DFT results

At the r²SCAN+U+rVV10 level, monoclinic C18H30Ni2O24Zn (C2) shows an electron mass 2° off the c-axis of 24 m_0.

According to r²SCAN+rVV10, triclinic C11H12O6 (P-1) has an electron effective mass at 5° from [011] of 1.8 m_0, an electron effective mass at 22° from [110] of 12 m_0 and an electron effective mass at 14° from [1−11] of 17 m_0.

At the r²SCAN+rVV10 level, K2Sn2S5 (C2/c) shows a c-axis electron effective mass of 0.28 m_0, an electron effective mass perpendicular to the bc plane of 0.96 m_0 and a conduction-band effective mass along b of 1.4 m_0.

At the r²SCAN+U level, orthorhombic dirubidium uranium hexafluoride (Rb2UF6) (Immm) shows a conduction-band effective mass along a of 14 m_0.

At the r2SCAN level, rhombohedral Na4PrPu3S8 (R-3m) shows a conduction-band effective mass parallel to the ab plane of 5.9 m_0.

At the r2SCAN level, monoclinic K3OsO4(OH)2 (P2_1/m) shows a me* at 4° from a of 18 m_0 and a conduction-band effective mass along b of 20 m_0.

At the r²SCAN+U level, Sr4Fe3MoO12 (P4/mmm) shows a conduction-band effective mass parallel to the ab plane of 2.3 m_0 and a c-axis electron effective mass of 0.45 m_0.

At the r²SCAN+rVV10 level, tetragonal Cs5AgO2Te (P4/mmm) shows a conduction-band effective mass parallel to the ab plane of 1.3 m_0 and a c-axis electron effective mass of 0.81 m_0.

According to r²SCAN+rVV10, triclinic C12H12CuN8 (P-1) has an electron mass 14° off the c-axis of 6.8 m_0 and an electron effective mass at 16° from [111] of 27 m_0.

At the r²SCAN+rVV10 level, orthorhombic Ag8SnTe6 (Pmn2_1) shows a conduction-band effective mass along a of 0.21 m_0, a c-axis electron effective mass of 0.21 m_0 and a conduction-band effective mass along b of 0.23 m_0.

At the r2SCAN level, ZrF4 (P-1) shows an electron effective mass at 18° from [111] of 1.6 m_0, a me* at 18° from the ab-plane normal of 1.9 m_0 and a mn* at 20° to the bc-plane normal of 3.2 m_0.

At the r²SCAN+U level, monoclinic GaVO3 (P2_1/m) shows a conduction-band effective mass along a of 1.8 m_0, an electron effective mass perpendicular to the ab plane of 8.4 m_0 and a conduction-band effective mass along b of 11 m_0.

According to r²SCAN+U+rVV10, Mn3Sb5O9I3 (P-1) has an electron effective mass at 13° from [101] of 0.76 m_0, a conduction-band effective mass 13° off the ac-plane normal of 2.5 m_0 and an electron effective mass at 15° from [10−1] of 7.1 m_0.

At the r²SCAN+rVV10 level, monoclinic CsLiSnSe2 (C2/m) shows a conduction-band effective mass along b of 0.18 m_0, an effective mass of electrons in the [10−1] direction of 0.45 m_0 and an electron effective mass at 28° from [101] of 0.96 m_0.

At the r2SCAN level, monoclinic Sm2DyErN4 (P2/m) shows a conduction-band effective mass along b of 0.16 m_0, an electron effective mass at 8° from [10−1] of 0.17 m_0 and an electron effective mass at 8° from [101] of 0.18 m_0.

At the r2SCAN level, triclinic copper(II) tantalate (CuTa2O6) (P-1) shows a me* at 9° from b of 2.6 m_0 and a mn* at 9° to the bc-plane normal of 30 m_0.

At the r²SCAN+rVV10 level, tetragonal AcSbOSe2 (P4/nmm) shows a conduction-band effective mass parallel to the ab plane of 0.059 m_0 and a c-axis electron effective mass of 47 m_0.

At the r²SCAN+rVV10 level, orthorhombic Ba4AsCl5 (Immm) shows a conduction-band effective mass along a of 0.33 m_0, a conduction-band effective mass along b of 0.39 m_0 and a c-axis electron effective mass of 48 m_0.

At the r2SCAN level, monoclinic CsCu3Zn2V2O10Cl (C2) shows an electron mass 8° off the c-axis of 3.0 m_0, a mn* at 8° to the bc-plane normal of 4.1 m_0 and a conduction-band effective mass along b of 6.4 m_0.

According to r²SCAN+U, TiVO4 (I41md) has a conduction-band effective mass parallel to the ab plane of 2.0 m_0 and a c-axis electron effective mass of 6.1 m_0.

According to r2SCAN, ZnTa2O6 (Imm2) has a conduction-band effective mass along b of 0.63 m_0, a conduction-band effective mass along a of 0.97 m_0 and a c-axis electron effective mass of 1.1 m_0.

At the r2SCAN level, hexagonal CaNb4O11 (P6_322) shows a conduction-band effective mass parallel to the ab plane of 15 m_0 and a c-axis electron effective mass of 1.1 m_0.

According to r2SCAN, tetragonal zinc monoselenide (ZnSe) (P4_2/mnm) has a conduction-band effective mass parallel to the ab plane of 0.15 m_0 and a c-axis electron effective mass of 0.13 m_0. When ZnSe (F-43m) is measured, the electron mass is 0.13 m_e and the electron mass is 0.14 m_e (298 K).

According to r2SCAN, rhombohedral Ca3GaN3 (R3m) has a conduction-band effective mass parallel to the ab plane of 0.29 m_0 and a c-axis electron effective mass of 0.35 m_0.

According to r²SCAN+U+rVV10, K3Mn2SnBr9 (P-3m1) has a conduction-band effective mass parallel to the ab plane of 0.35 m_0 and a c-axis electron effective mass of 0.38 m_0.

According to r²SCAN+rVV10, triclinic C8H11N3O6S (P-1) has an electron effective mass at 9° from [1−10] of 2.6 m_0 and an electron effective mass at 2° from [110] of 7.2 m_0.

At the r²SCAN+U+rVV10 level, monoclinic Mo2Br8Cl (C2/m) shows a conduction-band effective mass along b of 5.1 m_0 and a conduction-band effective mass along a of 28 m_0.

At the r²SCAN+rVV10 level, tetragonal Rb4Hg3Cl10 (I4/mmm) shows a conduction-band effective mass parallel to the ab plane of 0.26 m_0 and a c-axis electron effective mass of 2.2 m_0.

At the r²SCAN+rVV10 level, triclinic C9H8Cl3NO2 (P-1) shows an electron effective mass at 19° from [1−11] of 2.2 m_0, an electron effective mass at 16° from [11−1] of 3.9 m_0 and an electron effective mass at 25° from [111] of 24 m_0.

According to r²SCAN+rVV10, orthorhombic KNa4GeAs3 (Pnma) has a conduction-band effective mass along a of 0.49 m_0, a c-axis electron effective mass of 0.51 m_0 and a conduction-band effective mass along b of 0.63 m_0.

At the r²SCAN+rVV10 level, CsLiCuBr4 (P-1) shows a conduction-band effective mass 5° off the ac-plane normal of 4.3 m_0, an electron effective mass at 9° from [101] of 14 m_0 and a me* at 17° from a of 18 m_0.

At the r2SCAN level, orthorhombic LiBi3O4Br2 (Amm2) shows a conduction-band effective mass along b of 0.34 m_0, a conduction-band effective mass along a of 0.34 m_0 and a c-axis electron effective mass of 5.2 m_0.